Formula & Symmetry & Theory & Atomic volume [Å³ per atom] & measured \\
\hline
NaAuSe2 & C2/m & GGA-PBEsol & 25.8 & NaAuSe2 (P21/c): volume 23.74 Å³/atom (diffraction) \\